| Compound | Symmetry | System | Functional | Remark | Net magnetic moment [μB per atom] | expt. |
|---|---|---|---|---|---|---|
| C10H24N2NiO6 | C2, No. 5 | under 4 GPa | SCAN | - | 0.05 | - |
| RhCo5Ir3 | Imm2, No. 44 | - | EV93 | - | 0.90 | - |
| NpCl3 (neptunium(III) chloride) | P63/m, No. 176 | uniaxial strain ∥ [0001]: +1% | AM05+U | - | 1.00 | - |
| La2FeAlO6 | C2/m, No. 12 | biaxial ε∥ = +1%, (001) plane | optB88-vdW | - | 0.50 | - |
| MnBPb | P21/m, No. 11 | 90° spin spiral | PBEsol | - | 0.00 | - |
| cubic perovskite strontium ferrate(IV) | Pm-3m, No. 221 | biaxial ε∥ = -1%, (001) plane | r²SCAN | - | 0.78 | unstrained SrFeO3 (Pm-3m): saturation moment per atom = 0.7 μB (in a saturating field, 4 K, pulsed-field magnetization along [111]) |
| RaCrS2 | P4/nmm, No. 129 | (100)-layered antiferromagnetic order | PBEsol | - | 0.00 | - |
| CoPtPd2 | Pmmm, No. 47 | - | PBEsol | - | 0.75 | - |
| Fe4NiGa2 | R-3m, No. 166 | biaxial ε∥ = +0.75%, (0001) plane | r²SCAN | - | 1.45 | - |
| GdCuSi | P63/mmc, No. 194 | biaxial ε∥ = -3%, (10-10) plane | r²SCAN | - | 2.36 | unstrained GdCuSi (AlB2 type, P6/mmm): saturation moment per atom = 2.3 μB |
| LaMnSbO6 | P312, No. 149 | under 3 GPa | r²SCAN | - | 0.33 | - |
| HfZrVS6 | R3, No. 146 | - | rVV10+SOC | - | 0.11 | - |
| Hf4VCN4 | I4mm, No. 107 | - | HSE06 | - | 0.25 | - |
| FeNiF6 | R-3 | - | PBEsol+U | - | 0.75 | - |
| PdCo3Au3In5 | P3m1, No. 156 | - | LDA | - | 0.17 | - |
| Ni4Pt4Cu | I4/mmm, No. 139 | biaxial ε∥ = -3%, (110) plane | PBEsol | - | 0.39 | - |
| Co3Al2 | P4/mmm | - | PBEsol+SOC | - | 0.40 | - |
| Mn3FeHg2Al2 | Fmmm, No. 69 | lattice fixed to that of Mn3FeZn2Al2 | r²SCAN | - | 1.40 | - |
| VSeTe | P3m1 | - | r2SCAN+rVV10 | - | 0.40 | - |
| LiMnBi | P4/nmm, No. 129 | lattice fixed to that of LiMnSb | r²SCAN | - | 1.62 | - |
| PuSe2 (plutonium diselenide) | P4/nmm, No. 129 | biaxial ε∥ = +0.5%, (001) plane | HSE06 | - | 1.66 | - |
| MnAl (manganese aluminum) | Pm-3m, No. 221 | biaxial ε∥ = +1.6%, (001) plane | r²SCAN | - | 1.62 | - |
| SrMnBi2 | I-4m2, No. 119 | under 6 GPa | PBEsol | - | 0.00 | - |
| HfFe2 | Fd-3m, No. 227 | parallel spins | r²SCAN | - | 1.24 | HfFe2 (MgCu2 type, Fd-3m): saturation moment per atom = 0.973 μB |
| NbMoPt6 | P4/mmm, No. 123 | biaxial ε∥ = -1%, (001) plane | r²SCAN | - | 0.38 | - |
| CaSmPd2As2 | P-3m1, No. 164 | - | PBEsol+SOC | - | 0.85 | - |
| FeRh4AuGa2 | P4/mmm, No. 123 | biaxial ε∥ = +1.5%, (001) plane | HSE06 | - | 0.68 | - |
| KCoAu3C6N6 | P312, No. 149 | - | PBEsol | doubtful: the run may have ended in a false, metastable or unconverged electronic or spin state | 0.06 | - |
| Sr2HfNiO6 | P4/mmm | -2.25% biaxial strain in the (110) plane, other dimensions held | LDA | - | 0.01 | - |
| CrPd2Ag | P4/mmm | at 16 GPa | OFR2 | - | 0.84 | - |
| CaMnAl6 | P4/mmm, No. 123 | - | LDA | - | 0.26 | - |
| Co4Ni4N | I4/mmm, No. 139 | uniaxial strain ∥ [001]: +2.4% | r²SCAN | - | 1.04 | - |